{"formula": "PbSn2 intermetallic", "sg": "P2", "xc": "DFT-PBE", "remark": "doubtful", "electronic density of states near the Fermi level (within about 0.4 eV) [states/eV per atom]": 0.474}
{"formula": "Al4PBi2Sb", "sg": "P3m1", "xc": "DFT-r2SCAN", "average volume per atom [Å^3/atom]": 28.5}
{"formula": "LiCuFBr", "sg": "R3m", "xc": "DFT-PBE", "remark": "doubtful", "static dielectric constant": 48.4}
{"formula": "niobium titanium silicide NbTi2Si6", "sg": "C222", "case": "-1.5% uniaxial strain along [010]", "xc": "DFT-PBE", "largest Si–ligand distance in the first coordination shell [Å]": 3.313, "average transverse strain [%]": 0.182}
{"formula": "Sn2InTaO6", "sg": "P4/mmm", "xc": "DFT-PBE", "average volume per atom [Å^3/atom]": 14.0}
{"formula": "lithium tantalum oxide LiTaO3", "sg": "P4/mbm", "xc": "MACE-MPA-0+D3(BJ) (machine-learned potential)", "average volume per atom [Å^3/atom]": 11.4, "lab value": "LiTaO3 (R3c): volume = 10.56 Å³/atom (diffraction)"}
{"formula": "cubic SnTiO3", "sg": "Pm-3m", "xc": "DFT-PBEsol", "hole effective mass (harmonic mean over directions) [mₑ]": 0.335}
{"formula": "Y2Mn2N3Cl3", "sg": "P-6m2", "xc": "PET-OMat-S (machine-learned potential)", "frequency of the lowest Γ-point optical mode (negative values denote imaginary frequencies) [1/cm]": 35.74}
{"formula": "CaZnSeTe", "sg": "P3m1", "xc": "LDA+SOC", "theoretical direct band gap [eV]": 1.041}
{"formula": "Cd2AuAg intermetallic", "sg": "Fm-3m", "case": "on the lattice of Mg2AuAg", "xc": "DFT-PBE", "electronic density of states near the Fermi level (within about 0.2 eV) [states/eV per atom]": 0.230, "average Fermi velocity [10⁵ m/s]": 15.06}
{"formula": "LuBiTi2O6", "sg": "P4/mmm", "case": "at 2 GPa", "xc": "DFT (LDA)", "electronic density of states near the Fermi level (within about 0.2 eV) [states/eV per atom]": 0.584}
{"formula": "MnFeP2S6", "case": "2D slab", "xc": "DFT-PBEsol", "largest on-site spin moment [μ_B]": 3.979}